As measured, Zn4B6O13 (I-43m) has a band gap of 5.82 eV (powder, absorption spectroscopy). HSE06 hybrid DFT gives Zn4B6O13 (space group I-43m) a theoretical direct gap E_g^dir of 5.65 eV.

HSE06 hybrid DFT predicts that In₂Ba₃O₅I₂ (space group I4/mmm, No. 139) has a theoretical direct gap E_g^dir of 2.62 eV.